Q: What does PBE give for ordered Ta₁.₅Nb₀.₅O₅ [Pm] (remark: doubtful)?
A: The harmonic average of the effective mass of holes over crystal directions is 5.207 m0.

Q: What does PBEsol give for ordered Mg₀.₂₅Zn₀.₂₅Cd₀.₅O [Cmc2₁]?
A: The harmonic average of the effective mass of holes over crystal directions is 0.442 m0 and the energy of mixing ΔE_mix (reference states: MgZn₃O₄ and MgCd₃O₄, both in space group Cmc21) is 4.705 meV per atom.

Q: What does optB88-vdW give for WS2 [P63/mmc]?
A: The harmonic average of the effective mass of holes over crystal directions is 0.691 m0.
Measurements on WS2 (single layer, P63/mmc) find a hole mass of 0.4 m_e (monolayer, film, 110 K, ARPES).

Q: What does rev-vdW-DF2 give for a sheet of PbNiI4 [C2/m] (1 layer) (remark: doubtful)?
A: The harmonic average of the effective mass of holes over crystal directions is 0.634 m0.

Q: What does LDA give for a freestanding sheet of Sb₂Se₃ [Pnma] (3-layer slab)?
A: The harmonic average of the effective mass of holes over crystal directions is 0.354 m0.

Task: estimate the PBE result for ordered Sn₀.₂₅Ge₀.₅Si₀.₂₅O₂ [C2].
Answer: harmonic average of the effective mass of holes over crystal directions 3.685 m0 and energy of mixing ΔE_mix (reference states: Ge₃SiO₈ and Sn₃SiO₈, both in space group C2) -2.267 meV per atom

Q: What does PBE give for MgInGaO₄ [Imma]?
A: The harmonic average of the effective mass of holes over crystal directions is 1.395 m0 and the energy of mixing ΔE_mix (reference states: MgGa₂O₄ and MgIn₂O₄, both in space group Fd3̄m) is 29.88 meV per atom.

Task: estimate the PBEsol result for CaMg₂CdN₂I₂ [Cmm2] (remark: doubtful).
Answer: harmonic average of the effective mass of holes over crystal directions 0.667 m0

Task: estimate the PBEsol result for ZnSiS₃ [Cc] (remark: doubtful).
Answer: harmonic average of the effective mass of holes over crystal directions 1.369 m0

Task: estimate the SCAN result for Zr3SnSi4S2O14 [Pm] (remark: doubtful).
Answer: harmonic average of the effective mass of holes over crystal directions 1.533 m0

Q: What does PBEsol give for PdPt₃Se₄S₄ [P1̄]?
A: The harmonic average of the effective mass of holes over crystal directions is 0.690 m0 and the energy of mixing ΔE_mix (reference states: PdSeS and PtSeS, both in space group P21/c) is 1.635 meV per atom.

Q: What does vdW-DF give for Sn₃MgO₄ [Amm2]?
A: The harmonic average of the effective mass of holes over crystal directions is 0.937 m0.

Q: What does LDA give for a freestanding sheet of 2H-MoTe₂ [P6₃/mmc] (2-layer slab) (remark: doubtful)?
A: The harmonic average of the effective mass of holes over crystal directions is 7.592 m0.

Task: estimate the PBE result for MgCd3Zn4O8 [P3m1].
Answer: harmonic average of the effective mass of holes over crystal directions 0.338 m0

Task: estimate the LDA result for 2H-CdI2 [P-3m1].
Answer: harmonic average of the effective mass of holes over crystal directions 0.659 m0

Task: estimate the r2SCAN result for SnSiO4 [C2].
Answer: harmonic average of the effective mass of holes over crystal directions 2.137 m0

Q: What does LDA give for MgZnCdO3 [Cm] (remark: doubtful)?
A: The harmonic average of the effective mass of holes over crystal directions is 0.438 m0.

Task: estimate the r2SCAN result for ordered Sn₀.₂₅Ge₀.₂₅Si₀.₅O₂ [Imm2].
Answer: harmonic average of the effective mass of holes over crystal directions 1.351 m0

Task: estimate the PBE result for Cd2HfGeO6 [R3].
Answer: harmonic average of the effective mass of holes over crystal directions 2.284 m0

Task: estimate the GLLB-SC result for a freestanding sheet of 2H-WSSe (2-layer slab).
Answer: harmonic average of the effective mass of holes over crystal directions 1.064 m0

Task: estimate the PBE result for Rb₃AgCr₂O₈ [P3̄m1] (remark: doubtful).
Answer: harmonic average of the effective mass of holes over crystal directions 6.329 m0

Q: What does rev-vdW-DF2 give for a freestanding sheet of 4H-GaSe (3-layer slab)?
A: The harmonic average of the effective mass of holes over crystal directions is 1.849 m0.

Task: estimate the PBEsol+D3 result for a freestanding sheet of ordered In₀.₅Ga₀.₅S [P3̄m1] (3-layer slab).
Answer: harmonic average of the effective mass of holes over crystal directions 4.870 m0

Task: estimate the PBE result for Cd2TiSnO6 [R3].
Answer: harmonic average of the effective mass of holes over crystal directions 1.275 m0